{"formula": "BaSrMo₂O₈", "sg": "Pm", "case": "+1.6% biaxial strain parallel to (100), zero out-of-plane strain", "xc": "DFT-r2SCAN", "energy relative to the unstrained cell [meV/atom]": 2.766, "mean in-plane stress, positive in tension [GPa]": 1.633}
{"formula": "zinc-blende CdSe", "sg": "F-43m", "xc": "DFT (LDA)", "volume [Å³/atom]": 27.0, "experimental value": "CdSe (P63mc): volume 28.05 Å³/atom (diffraction)"}
{"formula": "AgBi₃O₆", "sg": "P2/m", "xc": "DFT-PBEsol", "remark": "doubtful", "mean electronic relative permittivity": 8.816, "long-wavelength refractive index (mean over directions)": 2.969}
{"formula": "PdNiSi₂", "sg": "Pmn2₁", "xc": "MS-PBEl", "computed band gap [eV]": 0.00}